Computed values

| compound | space group | case | functional | remark | result | expt. |
|---|---|---|---|---|---|---|
| titanium tungsten iridium silicide (Ti<sub>4</sub>W<sub>3</sub>IrSi<sub>8</sub>) | Pm | at 8 gigapascals | PBEsol | - | unit cell dimension a 5.852 angstrom; unit-cell parameter b 3.917 angstrom; lattice parameter c 9.481 angstrom; mass per unit volume 8.863 g/cm³; average nearest-neighbor distance ⟨d<sub>NN</sub>⟩ 2.458 angstrom; minimum first-shell coordination distance d<sub>min</sub> of Ir 2.470 angstrom | - |
| rutile-type SiO<sub>2</sub> | - | - | PBE | - | cell volume per atom 8.0 Å^3/atom | volume = 7.76 Å³/atom (diffraction) |
| barium hafnium oxide (Ba<sub>2</sub>HfO<sub>4</sub>) | I4/mmm | - | PBEsol | doubtful | cell volume per atom 16.4 Å^3/atom | - |
| ordered CuIn<sub>0.5</sub>Al<sub>0.5</sub>O<sub>2</sub> | Imm2 | -3% isotropic strain within the (100) plane | PBEsol | - | computed min. direct gap 1.352 eV | - |
| Sn<sub>2</sub>CO<sub>6</sub> | C222 | - | RPBE | - | computed min. direct gap 1.712 eV | - |
| MoIrSiGe | Pmm2 | - | r2SCAN | - | cell volume per atom 14.0 Å^3/atom | - |
| LuInGaAlO<sub>6</sub> | Cm | - | PBEsol | - | m<sub>e</sub>* 0.28 m_0 | - |
| ordered SnS<sub>0.25</sub>Se<sub>0.5</sub>Te<sub>0.25</sub> | Pmm2 | -1% isotropic strain within the (001) plane | PBEsol | - | longest center-to-vertex distance in the Sn coordination polyhedron 3.201 angstrom; out-of-plane strain normal to (001) 0.738 % | - |
| ferroelectric LiNbO<sub>3</sub> | - | +0.75% isotropic strain within the (0001) plane | HSE06 | - | computed electronic band gap 4.86 eV | unstrained LiNbO3 (ferroelectric, R3c): optical gap = 3.78 eV (direct, optical absorption) |
| orthorhombic perovskite lanthanum chromium oxide | - | AFM stacking of FM (001) layers | PBE+U | - | maximum atom-resolved spin moment 2.735 Bohr magnetons | LaCrO3 (Pnma): ordered moment = 2.45 μB (for Cr, 4.2 K) |
| chalcopyrite ZnGeAs<sub>2</sub> | - | uniaxially strained by +1.5% along [001] | PBE | - | min. optical phonon freq. at Γ (imag. as negative) 66.72 cm-1 | - |
| C40 CrSi<sub>2</sub> | - | at 1.5 gigapascals | PBE | without LO-TO splitting | ω<sub>max</sub>(Γ) 472 cm-1 | CrSi2 (P6422) at ambient pressure: highest zone-centre phonon = 456 cm⁻¹ (single crystal, 295 K, circularly polarised Raman) |
| CdHgAsI | R3m | +0.75% isotropic strain within the (11-20) plane | PBEsol | - | elastic strain energy 0.404 meV/atom; mean in-plane stress (negative in compression) 0.291 GPa | - |
| palladium sulfide (PdS<sub>2</sub>) | Pa-3 | keeping the PdSe<sub>2</sub> lattice | LAK | - | electronic density of states near the Fermi level (within about 0.4 eV) 0.629 states/eV per atom | - |
| In<sub>2</sub>PCl | R-3m | - | PBE | - | computed electronic band gap 0.00 eV | - |
| Ga4Te3Se | P3m1 | +3% uniaxial strain along [0001] | PBE+D3 | - | m<sub>e</sub>* 0.13 m_0 | - |
| Ga2NAs | P3m1 | +2.4% biaxial strain in the (0001) plane | r2SCAN | - | unit cell dimension a 3.687 angstrom; lattice parameter c 11.74 angstrom; mass per unit volume 5.485 g/cm³; average nearest-neighbor distance ⟨d<sub>NN</sub>⟩ 2.126 angstrom; minimum first-shell coordination distance d<sub>min</sub> of As 2.344 angstrom; longest center-to-vertex distance in the As coordination polyhedron 2.465 angstrom | - |
| rubidium tin oxide (Rb<sub>2</sub>SnO<sub>2</sub>) | P2<sub>1</sub>2<sub>1</sub>2<sub>1</sub> | -1.5% isotropic strain within the (001) plane | PBE0@PBE | - | computed min. direct gap 3.861 eV | - |
| ordered InTe<sub>0.25</sub>Se<sub>0.375</sub>S<sub>0.375</sub> | Pm | - | PBEsol+D3(BJ) | - | m<sub>e</sub>* 0.09 m_0 | - |
| tungsten molybdenum chromium carbide (W<sub>2</sub>MoCrC<sub>4</sub>) | Pmm2 | - | PBEsol | - | unit cell dimension a 2.861 angstrom; unit-cell parameter b 5.550 angstrom; lattice parameter c 4.930 angstrom; mass per unit volume 11.96 g/cm³; average nearest-neighbor distance ⟨d<sub>NN</sub>⟩ 2.129 angstrom; minimum first-shell coordination distance d<sub>min</sub> of Cr 2.109 angstrom | - |
| ordered MgS<sub>0.5</sub>Se<sub>0.5</sub> | P3m1 | - | PBE | - | cell volume per atom 24.9 Å^3/atom | - |
| magnesium bismuth titanium oxide (MgBi<sub>2</sub>TiO<sub>6</sub>) | R-3 | ε<sub>biax</sub> = +3% in the (0001) plane, all other strains zero | r2SCAN | - | computed min. direct gap 3.079 eV | - |
| MgHf2Ti | Pmm2 | - | SevenNet-0 (machine-learned potential) | - | heat of formation 0.12 eV atom⁻¹ | - |
| NiPS<sub>3</sub> | C2/m | +1% isotropic strain within the (001) plane | SCAN | - | maximum atom-resolved spin moment 1.384 Bohr magnetons | unstrained NiPS3 (C2/m): ordered moment = 1.05 μB (for Ni, by neutron diffraction) |